DFT results

1. Sn3Te2I2 [C2/m]: r2SCAN+rVV10 (remark: without LO-TO splitting) highest-frequency Γ mode without LO–TO splitting 137 cm-1
2. Ba2AuCu [R3m]: r²SCAN (remark: without LO-TO splitting) highest-frequency Γ mode without LO–TO splitting 134 cm-1
3. Zr2Rh6B [Fm-3m]: GGA-PBEsol (remark: without LO-TO splitting) highest-frequency Γ mode without LO–TO splitting 629 cm-1
4. GdNiAs [P6_3/mmc]: GGA-PBEsol (remark: without LO-TO splitting) highest-frequency Γ mode without LO–TO splitting 271 cm-1
5. Sr6AuN [C2/m]: HSE (remark: without LO-TO splitting) highest-frequency Γ mode without LO–TO splitting 262 cm-1
6. NaInBr4 [I-4]: r²SCAN (remark: without LO-TO splitting) highest-frequency Γ mode without LO–TO splitting 230 cm-1
7. Pb2Sn2SSe3 [Pmm2], +1.5% [010] uniaxial strain, lateral dimensions fixed: BEEF-vdW (remark: without LO-TO splitting) highest-frequency Γ mode without LO–TO splitting 187 cm-1
8. GaAl4P2As3 [I-4m2], -1.5% strain applied along the [110] axis: r²SCAN (remark: without LO-TO splitting) highest-frequency Γ mode without LO–TO splitting 444 cm-1
9. HfNb3O6 [R-3]: GGA-PBEsol (remark: without LO-TO splitting) highest-frequency Γ mode without LO–TO splitting 776 cm-1
10. YScN2 [P3m1]: PET-OMat-S (machine-learned potential) (remark: without LO-TO splitting) highest-frequency Γ mode without LO–TO splitting 590 cm-1
11. TaRh2Al [P4/mmm]: HISS (remark: without LO-TO splitting) highest-frequency Γ mode without LO–TO splitting 354 cm-1
12. ScInAl2N4 [C2/m]: r²SCAN (remark: without LO-TO splitting) highest-frequency Γ mode without LO–TO splitting 675 cm-1
13. PbTe [P63/mmc]: PET-OMAD-S (machine-learned potential) (remark: without LO-TO splitting) highest-frequency Γ mode without LO–TO splitting 105 cm-1 [lab value: PbTe (rocksalt, Fm-3m): highest zone-centre phonon = 25.81 cm⁻¹ (single crystal, 100 K, inelastic neutron scattering)]
14. YbOCl [R-3m], pressure: 4 GPa: rVV10 (remark: without LO-TO splitting) highest-frequency Γ mode without LO–TO splitting 450 cm-1
15. Pb5SeTe4 [C2/m], +2% biaxial strain in the (010) plane: GGA-PBEsol (remark: without LO-TO splitting) highest-frequency Γ mode without LO–TO splitting 114 cm-1
16. PtRh2Zn [Cmmm]: HSE (remark: without LO-TO splitting) highest-frequency Γ mode without LO–TO splitting 236 cm-1
17. thortveitite-type Lu2Si2O7, +1.5% equibiaxial strain in (100): GGA-PBEsol (remark: without LO-TO splitting) highest-frequency Γ mode without LO–TO splitting 1081 cm-1
18. NaNCO [Cmcm]: HSE06+D3(BJ) (remark: without LO-TO splitting) highest-frequency Γ mode without LO–TO splitting 2276 cm-1
19. HfSi5C6 [R3], -3% equibiaxial strain in (0001): r²SCAN (remark: without LO-TO splitting) highest-frequency Γ mode without LO–TO splitting 929 cm-1
20. Sr2TlTaO6 [Fm-3m]: PET-MAD-S 1.6 (machine-learned potential) (remark: without LO-TO splitting) highest-frequency Γ mode without LO–TO splitting 869 cm-1
21. Ta3Cr [P4/mmm], +2% equibiaxial strain in (100): HSE (remark: without LO-TO splitting) highest-frequency Γ mode without LO–TO splitting 265 cm-1
22. AgCu5 [P4/mmm], -1.5% strain applied along the [110] axis: HSE (remark: doubtful: the k-mesh, or the interpolation on it, may be too coarse; without LO-TO splitting) highest-frequency Γ mode without LO–TO splitting 222 cm-1
23. AuYTe2 [R3m]: r2SCAN+D3(BJ) (remark: without LO-TO splitting) highest-frequency Γ mode without LO–TO splitting 218 cm-1
24. HfMoS3Te [P3m1]: r2SCAN+D3(BJ) (remark: without LO-TO splitting) highest-frequency Γ mode without LO–TO splitting 435 cm-1
25. VBiO5 [C2/c]: r²SCAN (remark: without LO-TO splitting) highest-frequency Γ mode without LO–TO splitting 901 cm-1
26. TaSiGe [P4/nmm]: GGA-PBEsol (remark: without LO-TO splitting) highest-frequency Γ mode without LO–TO splitting 445 cm-1
27. Co3Ge [Pm-3m]: DFT-LDA (remark: doubtful; without LO-TO splitting) highest-frequency Γ mode without LO–TO splitting 302 cm-1
28. CaScLi2Ga2 [P-3m1], cell parameters taken from CaScCu2Ga2: r²SCAN (remark: without LO-TO splitting) highest-frequency Γ mode without LO–TO splitting 484 cm-1
29. A15 Cr3Si, -3% equibiaxial strain in (111): HSE (remark: without LO-TO splitting) highest-frequency Γ mode without LO–TO splitting 475 cm-1
30. zinc-blende InN, -4.5% equibiaxial strain in (110): SevenNet-l3i5 (machine-learned potential) (remark: without LO-TO splitting) highest-frequency Γ mode without LO–TO splitting 460 cm-1 [lab value: InN (F-43m): highest zone-centre phonon = 457 cm⁻¹ (film, Raman scattering)]
31. Sn6STe5 [P-3m1]: r²SCAN (remark: without LO-TO splitting) highest-frequency Γ mode without LO–TO splitting 181 cm-1
32. MgPt2In [Fm-3m]: SevenNet-0 (machine-learned potential) (remark: without LO-TO splitting) highest-frequency Γ mode without LO–TO splitting 214 cm-1